Simulation summary

Task: estimate the GGA-PBEsol result for the (0 1 0) surface plane of orthorhombic CaCl2 in Pnnm, No. 58 (9.7 Å thick film).
Answer: electron affinity 2.54 eV

Task: estimate the PET-OMat-S (machine-learned potential) result for Ge2SnN4 in R3m, No. 160.
Answer: G_VRH 120.4 GPa, Young's modulus E in the Hill approximation 297.0 GPa, elastic constant C11 377.0 GPa, elastic constant C12 109.7 GPa, elastic constant C13 76.06 GPa and elastic constant C33 393.6 GPa

Q: What does RPBE give for a sheet of Ga2SeS?
A: The calculated band gap is 1.94 eV.

Q: What does SevenNet-l3i5 (machine-learned potential) give for YAl3F12 in Im-3m?
A: The bulk elastic modulus is 104 GPa.

Q: What does r²SCAN give for indium on the tin site (site 2 of 2) in Sn3ZrO8 in Immm, No. 71 (1/6 substitution)?
A: The calculated largest eigenvalue gap in the neighborhood of the Fermi level is 2.591 eV and the calculated gap between the highest occupied and lowest unoccupied levels is 0.000 eV.

Q: What does GGA-PBEsol give for a neutral magnesium-on-tin antisite in SnMgN2 in R3m, No. 160 (28 atoms/cell)?
A: The net magnetic moment of the simulation cell (spin only) is 2 μB and the maximum site-projected spin moment is 0.562 μB.

Task: estimate the GGA-PBEsol result for the (11-20) surface of SnGeSeTe in R3m (8.3 Å film).
Answer: mean NN distance 2.679 angstrom, distance between the top and bottom atomic planes of the slab 6.447 angstrom and minimum nearest-neighbour distance 2.585 angstrom

Q: What does GGA-PBE give for a (001) film of HfO2 (about 13 Å thick)?
A: The lattice parameter a is 4.006 angstrom, the mean NN distance is 2.067 angstrom and the vertical distance between the top and bottom atoms is 11.58 angstrom.

Q: What does GGA-PBE give for the (0 1 0) surface plane of WGeSi in Cmcm, No. 63 (12.1 Å thick film)?
A: The near-Fermi-level density of states (DOS, window half-width ≈ 0.2 eV) is 0.528 states/eV per atom.

Task: estimate the r2SCAN+D3(BJ) result for the (11-20) surface plane of Li4SrCTe in R3m, No. 160 (10.6 Å thick film) (remark: doubtful: the cells may differ in a second way, such as a distortion that only some of them made, so their differences needn't come from the stated change).
Answer: IP 2.61 eV

Task: estimate the MACE-MPA-0 (machine-learned potential) result for the (1 1 0) surface plane of RuO2 in I4_1/amd, No. 141 (4.0 Å thick film).
Answer: γ_surf 1.41 J m⁻²

Q: What does PET-MAD-S 1.6+D3(BJ) (machine-learned potential) give for the (11-20) surface plane of Cd2PCl in P3m1, No. 156 (8.6 Å thick film)?
A: The γ_surf is 0.35 J m⁻².

Q: What does Stillinger-Weber (force field) give for the (110) surface of zinc-blende CdS in F-43m (8.4 Å film)?
A: The γ_surf is 0.92 J m⁻².

Q: What does HSE06@PBE give for a sheet of Ge2SSe in Pmc21 (2 layers)?
A: The calculated band gap is 1.68 eV.
In experiments on bulk Ge2SSe (alloy, Pnma), the band gap is 1.38 eV (polarised absorption and photoreflectance).

Task: estimate the SevenNet-l3i5 (machine-learned potential) result for Ir2MoTaSi2 in Pmc2_1, No. 26.
Answer: bulk elastic modulus 229 GPa

Task: estimate the GGA-PBE result for germanium on the boron site in a sheet of BSb (1/16 substitution).
Answer: net magnetic moment of the simulation cell (spin only) 1 μB and maximum site-projected spin moment 0.097 μB

Task: estimate the rev-vdW-DF2 result for a 2D slab of Ge4S2SeTe in Pm, No. 6 (2 ML) (remark: doubtful).
Answer: IP 4.67 eV

Task: estimate the PET-OMat-S (machine-learned potential) result for tin on the aluminum site (next to 1 Al and 3 S) in ordered AlSe0.5S0.5 in P-6m2, No. 187 (1/16 substitution) (remark: doubtful: it includes the strain energy of another functional's geometry).
Answer: ΔE_sub 1.48 eV

Q: What does GGA-PBE give for the (1 0 0) surface plane of BaHCl in P4/nmm, No. 129 (8.8 Å thick film)?
A: The electron affinity is 1.29 eV.

Task: estimate the DFT-LDA result for VSc2N3 in P-3m1, No. 164.
Answer: average volume per atom 9.8 Å³ per atom

Task: estimate the HSE result for a 2D slab of SnTiZr2N4Cl4 in Fmm2, No. 42 (2 ML) (remark: doubtful).
Answer: electron affinity 4.89 eV

Task: estimate the GGA-PBE result for the (110) surface of TiPdZn2 in P4/mmm (8.5 Å film).
Answer: workfunction 4.28 eV

Q: What does GGA-PBE give for silver on the magnesium site in MgCaF4 in Cmmm, No. 65 (1/4 substitution)?
A: The calculated largest eigenvalue gap in the neighborhood of the Fermi level is 4.115 eV and the calculated gap between the highest occupied and lowest unoccupied levels is 0.683 eV.

Q: What does DFT-LDA give for a 2D slab of 1T-SnSe2 in P-3m1, No. 164 (2 ML)?
A: The cleavage energy is 0.21 J m⁻².

Q: What does MACE-MPA-0 (machine-learned potential) give for the (100) surface of WMoN in I-4m2 (4.2 Å film)?
A: The γ_surf is 1.95 J m⁻².

Task: estimate the GGA-PBEsol result for the (0001) surface plane of hexagonal-diamond Ge (H-terminated 13.2 Å slab).
Answer: nucleus-to-nucleus film thickness excluding hydrogen atoms 10.63 angstrom and shortest distance between non-H atoms 2.444 angstrom

Task: estimate the PBE+D4 result for ordered Al0.5In0.5Sb in P-4m2, No. 115.
Answer: bulk elastic modulus 49 GPa

Q: What does r²SCAN give for the (0 0 1) surface plane of SnNiAu in I4/mmm, No. 139 (6.3 Å thick film)?
A: The near-Fermi-level density of states (DOS, window half-width ≈ 0.2 eV) is 0.716 states/eV per atom.

Q: What does PBE+rVV10L give for the (0 1 0) surface plane of ordered Hf0.5Zr0.5O2 in Pc, No. 7 (15.1 Å thick film)?
A: The IP is 7.08 eV.

Q: What does GGA-PBEsol give for Sn2Ag3Li3 in Pmmm, No. 47?
A: The E_form is -0.26 eV atom⁻¹.

Q: What does RPBE give for the (1 0 0) surface plane of ZrO2 in Pca2_1, No. 29 (5.3 Å thick film) (remark: doubtful: the cells may differ in a second way, such as a distortion that only some of them made, so their differences needn't come from the stated change)?
A: The calculated band gap is 3.88 eV.
As measured, bulk ZrO2 (phase not stated) has a band gap of 5.8 eV (indirect).

Q: What does DFT-LDA give for a 2D slab of ordered In0.5Ga0.5Se in P-3m1, No. 164 (1 monolayer) (remark: doubtful)?
A: The electron affinity is 4.38 eV.